{"formula": "TlPoF5", "sg": "P1", "xc": "r²SCAN", "net spin moment [Bohr magnetons per atom]": 0.00}
{"formula": "BaCsSF", "sg": "P4/nmm, no. 129", "xc": "r²SCAN", "electronic contribution to the dielectric constant from r2SCAN": 3.29}
{"formula": "RhSeI", "sg": "F-43m, no. 216", "xc": "HSE06", "computed direct band gap [eV]": 1.84}
{"formula": "Co₄F₁₃", "sg": "Immm, no. 71", "xc": "r2SCAN+U", "ΔEf [eV/atom]": -1.93}
{"formula": "RuCsO₃", "sg": "P6₃/mmc, no. 194", "xc": "HSE06", "maximum local moment m_max [Bohr magnetons]": 1.45, "magnetisation μ0M [T]": 0.00}
{"formula": "MgSbS2Br", "sg": "C2/m", "xc": "DD-RSH-CAM with spin-orbit coupling", "computed smallest vertical gap relative to the band gap Eg, both from DD-RSH-CAM [eV]": 0.06}
{"formula": "Al₂Mg₂Se₅", "sg": "P-3m1, no. 164", "xc": "HSE06 with spin-orbit coupling", "computed band-gap energy [eV]": 2.00}
{"formula": "Rh₇Li₇B₄", "sg": "Cmmm, no. 65", "xc": "r²SCAN", "volume [Å3/atom]": 12.3}
{"formula": "Ba2Pt2Sn", "sg": "Fdd2", "xc": "r²SCAN", "computed band-gap energy [eV]": 0.00}
{"formula": "IrLa₂Si₂", "sg": "Fdd2, no. 43", "xc": "PBE", "computed band-gap energy [eV]": 0.00}
{"formula": "Sn", "sg": "Ia-3", "xc": "r2SCAN, from the Fermi surface", "mean plasma frequency [eV]": 2.08}
{"formula": "CsCoO2", "sg": "C2", "xc": "r2SCAN+U", "D_calc [g/cm^3]": 4.91, "ΔE vs. competing phases [meV per atom]": 119}
{"formula": "Ga₂LiIBr₆", "sg": "C2, no. 5", "xc": "r2SCAN+rVV10", "D_calc [g/cm^3]": 3.48, "cohesive energy [eV/atom]": 2.82}
{"formula": "V₂Ni₂Sr₄O₁₁", "sg": "R-3m, no. 166", "xc": "r²SCAN", "maximum local moment m_max [Bohr magnetons]": 1.48, "magnetisation μ0M [T]": 0.00, "energy gain of the FM state over the most stable alternative spin configuration [meV per magnetic atom]": -215}
{"formula": "Mo2O5", "sg": "Cmmm", "xc": "PBEsol", "net spin moment [Bohr magnetons per atom]": 0.00}
{"formula": "GaZnCsAs₂", "sg": "I-4m2, no. 119", "xc": "r2SCAN+rVV10", "net spin moment [Bohr magnetons per atom]": 0.00}
{"formula": "K3Fe2Si2O8", "sg": "P-4", "xc": "PBE", "computed band-gap energy [eV]": 0.00}
{"formula": "Cu₂La₂O₅", "sg": "P2/c, no. 13", "xc": "r²SCAN", "volume [Å3/atom]": 13.1, "observed": "Cu2La2O5 (Pbam): volume 12.52 Å³/atom (296 K, diffraction)"}
{"formula": "ZrIn₂Cl₆", "sg": "Fm-3m, no. 225", "xc": "HSE06", "computed band-gap energy [eV]": 3.67}
{"formula": "HfCaN₂", "sg": "R-3m, no. 166", "xc": "r2SCAN+rVV10", "computed derivative of the energy gap with respect to ln V [eV]": 1.97, "dE_g/dP [meV per GPa]": -10.7, "computed direct-gap volume deformation potential aV [eV]": 2.24}
{"formula": "MnMg₃S₄", "sg": "Cmmm, no. 65", "xc": "r²SCAN", "D_calc [g/cm^3]": 3.02, "ΔE vs. competing phases [meV per atom]": 19, "cohesive energy [eV/atom]": 4.04}
{"formula": "GdYAl2O6", "sg": "P21/m", "xc": "r²SCAN", "bulk modulus [GPa]": 206}
{"formula": "Hf2Co2SbAs", "sg": "P-4m2", "xc": "r²SCAN", "D_calc [g/cm^3]": 10.82, "ΔE vs. competing phases [meV per atom]": 33, "cohesive energy [eV/atom]": 5.32}
{"formula": "MnK₄O₃I₂", "sg": "P2₁/m, no. 11", "xc": "r²SCAN", "maximum local moment m_max [Bohr magnetons]": 2.41, "magnetisation μ0M [T]": 0.00, "energy gain of the FM state over the most stable alternative spin configuration [meV per magnetic atom]": -158}
{"formula": "IrTeI", "sg": "C2/m, no. 12", "xc": "HSE06", "computed band-gap energy [eV]": 1.40}
{"formula": "Ag3Cd2Fe3S8", "sg": "Cc", "xc": "r2SCAN+rVV10", "net spin moment [Bohr magnetons per atom]": 0.31}
{"formula": "BaCdSb2", "sg": "I4/mmm", "xc": "r²SCAN", "net spin moment [Bohr magnetons per atom]": 0.00}
{"formula": "Co₂CaAs₂", "sg": "I4/mmm, no. 139", "xc": "r²SCAN", "D_calc [g/cm^3]": 6.31, "ΔE vs. competing phases [meV per atom]": 1, "cohesive energy [eV/atom]": 4.05, "DOS at EF [per eV per atom]": 0.43}
{"formula": "CdAuHf", "sg": "P-62m, no. 189", "xc": "r²SCAN", "net spin moment [Bohr magnetons per atom]": 0.13}
{"formula": "ZrLi₂N₂", "sg": "P-3m1, no. 164", "xc": "HSE06", "computed band-gap energy [eV]": 2.75}
{"formula": "ZnBaGeO₄", "sg": "P6₃, no. 173", "xc": "HSE06", "net spin moment [Bohr magnetons per atom]": 0.00}
{"formula": "RhPdO₄", "sg": "Pmmm, no. 47", "xc": "PBEsol", "volume [Å3/atom]": 10.4}